compound, symmetry, system, functional, remark, calculated band gap Eg [eV], experiment
CaNi2Si, "R-3m, No. 166", -, M06-SX, -, 0.00, -
SrNiF6, R-3m, at 8 GPa, rSCAN, -, 1.81, -
Ta3Nb3Cd3Ag, "Amm2, No. 38", -, DFT (LDA), -, 0.00, -
Pt2IrCu3, "P4/mmm, No. 123", -, DFT-PBEsol, -, 0.00, -
Pd4Ag, "R-3m, No. 166", -, hybrid DFT (HSE06), -, 0.00, -
ScBiAs2O8, "Pnc2, No. 30", -, evGW@r²SCAN, -, 6.29, -
ordered In0.75Al0.25Sb, "Pmm2, No. 25", -, MN15-L, -, 0.56, -
ordered HgSe0.75Te0.25, "Cm, No. 8", -, hybrid DFT (HSE06), -, 0.00, -
Pb3SnS4, "C2/m, No. 12", (001) in-plane biaxial strain of +1.5%, hybrid DFT (HSE06), -, 0.49, -
AgCd2GaSe4, I-42m, -, evGW0@PBEsol, -, 1.27, "AgCd2GaSe4 (phase not stated): band gap = 1.74 eV (77 K, approximate value)"
MoN2, "P6_3/mmc, No. 194", P = 5 GPa, GLLB-SC, -, 1.62, -
ordered In0.25Ga0.25Al0.5Sb0.25As0.75, "Cm, No. 8", -, OFR2, -, 0.00, -
Sr2CaAg3, P4/mmm, -, HSE12, -, 0.00, -
BaSrAgBi, "F-43m, No. 216", -, AM05, doubtful: the gap is so narrow that the bands may be crossed or inverted, 0.02, -
SrRu2As2, "I4/mmm, No. 139", -, DFT (r2SCAN), -, 0.00, "band gap = 0 eV (a metal, no gap)"
Rb4SiCN4, "C2/m, No. 12", cell parameters taken from K4SiCN4, HLE17, -, 2.22, -
GdCuO2, "P6_3/mmc, No. 194", -, hybrid DFT (HSE06), -, 3.82, -
ordered GeS0.75Te0.25, "R3m, No. 160", -, DFT (LDA), doubtful: the gap is so narrow that the bands may be crossed or inverted, 0.13, -
ordered YZn2Al0.5Ga1.5, "C222, No. 21", -, DFT (r2SCAN), -, 0.00, -
CaPd3B, "P4mm, No. 99", -, HSEsol, -, 0.00, -
MoSnSSe3, "P3m1, No. 156", -, hybrid DFT (HSE06), -, 0.00, -
In4P3Sb, R3m, -, r²SCAN50, -, 2.02, -
CaAuAs, "P6_3mc, No. 186", cell parameters taken from CaAuSb, hybrid DFT (HSE06), -, 0.00, -
InVO4-III, -, shear strain of +1.5% between the [010] and [001] directions, SCAN+rVV10, -, 3.51, -